[r2SCAN+rVV10] Ga₁₅AgO₁₆F₁₆ [P2]: E_f = -2.36 eV atom⁻¹
[r2SCAN] Sc₂Mg₂O₅ [Pbam]: crystallographic density Dx = 3.89 g cm⁻³, E_hull (compound itself excluded from the hull) = 119 meV/atom, cohesion energy = 6.20 eV atom⁻¹
[r2SCAN] PdPtSi [I-4m2]: net magnetization = 0.00 μ_B/atom
[r2SCAN+rVV10] TiPbO₄ [P2/c], (010) slab (remark: about 0.4 eV more on a face of like energy): E_vac − E_VBM (semilocal DFT) = 7.21 eV, electron affinity χ from a semilocal functional = 5.17 eV
[HSE06] GaO₂H [R3m]: computed lowest direct bandgap = 5.86 eV [observed: GaO2H (α, orthorhombic, Pnma): optical gap 5.27 eV (direct allowed, sol-gel film on quartz annealed at 300 C, UV-VIS absorption)]
[RPBE] ScTiN [P4/nmm], (001) surface, slab: large: RPBE ΔE_ads(*H) = -0.69 eV, RPBE ΔE_ads(*S) = -3.98 eV, DFT-RPBE ΔΔE_ads(H − S) = 3.30 eV
[r2SCAN] silver subfluoride (Ag2F) [P-3m1]: E_f = -0.85 eV atom⁻¹ [observed: formation enthalpy -210.7 kJ/mol (anti-CdI2 type, 298 K)]
[HSE06] Sr₂Li₄SbTe₂Br [P3m1]: computed lowest direct bandgap = 1.04 eV, computed band gap with SOC = 0.86 eV
[r2SCAN] Ta5Si3B [P63/mcm]: G-modulus = 146 GPa, tensile modulus = 362 GPa
[r2SCAN] Pd₂NiCa₂ [Immm]: E_f = -0.50 eV atom⁻¹
[r2SCAN] Cu₃La₄Ba₈O₆N₆ [Immm]: E_f = -1.76 eV atom⁻¹
[r2SCAN] Pd₃GeSi₂ [P2₁/c]: E_f = -0.48 eV atom⁻¹
[r2SCAN+rVV10] CsPb2BiSe2S2 [R-3m]: net magnetization = 0.00 μ_B/atom
[r2SCAN] Nb16Co15Ge16 [I-43m]: E_f = -0.47 eV atom⁻¹
[r2SCAN] Rh₃CsO₆ [C2/m], (10-1) slab: surface energy per unit area = 0.96 J/m2
[r2SCAN] BiIn₃B₄O₁₂ [R-3c], V_O×, O-rich: energy of formation = 5.26 eV
[r2SCAN] CsSc9Ir8Pt4Al5Te2 [Pmmm]: atomic volume = 18.9 Å³/atom
[r2SCAN+rVV10] In₃La₉C₂ [P-3m1]: elongation of the Wulff polyhedron = 1, particle flatness (Wulff model) = 1.09, Wulff area fraction of the main facet family = 25 %, mean surface energy of the equilibrium morphology = 0.97 J/m2, formation energy of a 5-nanometer particle = -0.254 eV atom⁻¹, sphericity of the equilibrium crystal shape = 0.95
[r2SCAN] AlRh₃ [I4/mmm], (213) slab: surface energy per unit area = 2.22 J/m2
[r2SCAN] AlNiLiBr₆ [P312] (remark: the magnetic order is undecided): maximum local magnetic moment = 1.55 Bohr magnetons, μ0M = 0.11 T, magnetic energy difference ΔE = E_other − EFM (lowest-energy other order) = -3 meV per magnetic atom
[r2SCAN+rVV10] SnAl₂S₄ [P4₃2₁2]: atomic volume = 23.1 Å³/atom
[r2SCAN] GdHf₁₆VC₉N₃₆ [P3] (remark: the magnetic order is undecided): net magnetization = 0.11 μ_B/atom
[r2SCAN+U] ordered CsFeSn₀.₁₂₅Ge₁.₈₇₅O₆ [P1]: crystallographic density Dx = 4.03 g cm⁻³, E_hull (compound itself excluded from the hull) = 21 meV/atom
[r2SCAN] Pd2ZnSi [P21]: net magnetization = 0.00 μ_B/atom
[r2SCAN+rVV10] Th₆MgSr₆F₃₀ [R-3]: crystallographic density Dx = 6.46 g cm⁻³, E_hull (compound itself excluded from the hull) = 110 meV/atom, cohesion energy = 5.86 eV atom⁻¹
[an optimally tuned hybrid (PBE-based)] Ti₃Ba₂O₈ [Pmmn]: tuned short-range exact-exchange mixing parameter = 23.4 %, spread of the Wannier function used for tuning = 1.38 Å²
[r2SCAN] CdCN2 [R-3m]: atomic volume = 13.2 Å³/atom [observed: volume 13.10 Å³/atom (diffraction)]
[r2SCAN] LaCu3V4O12 [Im-3]: atomic volume = 9.9 Å³/atom
[r2SCAN+rVV10] Rb2AsI5 [I4mm]: atomic volume = 44.6 Å³/atom
[a learned potential, on slabs that it relaxed and DFT didn't] TiSr₂LiN₃ [P4/nmm]: weighted surface energy ⟨γ⟩ from the Wulff construction (slabs optimised with an ML potential, not with DFT) = 0.99 J/m2, relative area of the predominant {hkl} family on the equilibrium crystal shape (ECS), from MLIP-optimized slabs without DFT reoptimization = 38 %, flatness of the Wulff construction from slabs optimized with a machine-learned interatomic potential and not with DFT = 1.68, Wulff shape elongation (MLIP-relaxed slabs, no DFT relaxation) = 1, ECS sphericity from MLFF-relaxed slabs without DFT relaxation = 0.89
[r2SCAN] Zr5Ti4N10 [Cmc21]: net magnetization = 0.00 μ_B/atom
[r2SCAN] hexagonal WSi₂: crystallographic density Dx = 9.96 g cm⁻³, E_hull (compound itself excluded from the hull) = 72 meV/atom, cohesion energy = 6.01 eV atom⁻¹ [observed: density 10.12 g/cm³ (CrSi2 type (C40), X-ray density)]